First-principles data

According to PBE+D3(BJ), a nanosheet of rhombohedral antimony selenide (R-3m) (1L) has an energy of formation of -0.20 eV/atom.
At the GGA-PBE level, a (001) slab of barium orthostannate (Ba2SnO4) (I4/mmm) (slab thickness = 6.7 Å) shows an ionization energy of 3.55 eV.
At the GGA-PBE level, the (010) surface of NiP (Pbca) (3.4 Å film) (remark: doubtful: it includes the strain energy of another functional's geometry) shows a surface energy of 0.68 J/m2.
At the GGA-PBE level, the (11-20) surface of hcp Y (P63/mmc) (9.0 Å film) shows a density of states within about 0.2 eV of the Fermi level of 1.962 states/eV per atom.
According to GGA-PBEsol, ordered Sn0.5Si0.5O2 (I41md) has a mean electron mass of 0.28 m_e.
According to GGA-PBEsol, Pb2SnMg3S3Se3 (Cm) (remark: doubtful: it includes the strain energy of another functional's geometry) has an energy of mixing from MgPbSSe and MgSnSSe in the R3m structure of 0.920 meV/atom.
According to GGA-PBE, In2AlSb3 (P3m1) has a theoretical widest gap near the Fermi level of 0.205 eV and a theoretical gap between filled and empty levels of 0.205 eV.
According to MACE-MPA-0 (machine-learned potential), As_O (next to 3 Cd and 1 Zn) in ordered Cd0.5Zn0.5O (R3m) (1 in every 14 substituted) has a substitution energy of 4.12 eV.
At the PW91 level, a (001) slab of B1 magnesium sulfide (slab thickness = 13.1 Å) shows an ionization energy of 5.58 eV.
Experimentally, Si (Fd-3m) has a = 5.43 Å (face-centred cubic) and a density of 2.33 g/cm³ (diamond type). At the GGA-PBE level, diamond cubic silicon shows a lattice constant a of 5.469 Å, a density of 2.281 g/cm³, a mean distance to the nearest neighbour of 2.368 Å and a shortest distance between two atoms other than H of 2.368 Å.
At the BLYP level, PtNiCo4Fe6 (C2/m) shows a density of states within about 0.4 eV of the Fermi level of 1.028 states/eV per atom, a spin polarisation near the Fermi level of -68.36 % and a largest spin moment on one atom of 2.753 μB.
At the GGA-PBEsol level, In substituting for Sn in Sn3PbSe4 (Pm-3m) (1 in 12) shows a substitution energy of 0.17 eV.
At the r²SCAN level, Pb2MgBr6 (P-31m) shows a volume of 32.6 Å³/atom.
According to r²SCAN, Fe_Co (site 1 of 4) in CoRu (P3m1) (25% Fe substitution) has a density of states within about 0.4 eV of the Fermi level of 1.073 states/eV per atom, a spin polarisation near the Fermi level of -15.29 %, a net spin moment of the cell of 7.301 μB and a largest spin moment on one atom of 2.801 μB.
According to WC, the (11-20) surface of GeSnC2 (R3m) (6.8 Å film) has a work function of 4.27 eV.
At the MACE-MPA-0 (machine-learned potential) level, Fe_Co in Al4Cu2CoIr (Cmm2) (1 in every 4 substituted) shows a substitution energy of 0.49 eV.
According to r²SCAN, As_Sb in C1b PtMnSb (1 in every 8 substituted) has a density of states within about 0.4 eV of the Fermi level of 0.314 states/eV per atom, a net spin moment of the cell of 33.19 μB and a largest spin moment on one atom of 4.168 μB.
According to GGA-PBEsol, Al_Si (12-fold site) in titanium disilicide (TiSi2) (C2/c) (1 in every 20 substituted) has a substitution energy of 0.23 eV.
At the LDA level, a (11-20) slab of scandium aluminate (ScAlO3) (R-3) (slab thickness = 5.0 Å) shows an electron affinity of 2.92 eV.
According to GGA-PBEsol, a (100) slab of platinum dibismuthide (PtBi2) (I4/mmm) (slab thickness = 5.1 Å) has a work function of 4.07 eV.
According to r²SCAN, a (001) slab of indium niobate (InNbO4) (P2/c) (slab thickness = 5.1 Å) has an electron affinity of 4.10 eV.
At the GGA-PBE level, a (010) slab of NiPdSi2 (Pmc21) (slab thickness = 11.7 Å) shows a work function of 4.29 eV.
In experiments on In0.5Ga0.5N (alloy, wurtzite, P63mc), the band gap is 1.75 eV (film, 295 K, optical absorption). At the r²SCAN level, O substituting for N (site 3 of 6) in InGaN2 (P3m1) (1 in 18) shows a theoretical widest gap near the Fermi level of 0.292 eV and a theoretical gap between filled and empty levels of 0.000 eV.
According to GGA-PBE, ordered NbAs0.5P0.5 (Pc) has a lattice constant a of 4.821 Å, a lattice constant b of 4.821 Å, a lattice constant c of 6.270 Å, a density of 7.199 g/cm³, a mean distance to the nearest neighbour of 2.567 Å and a β of the conventional cell of 112.6 °.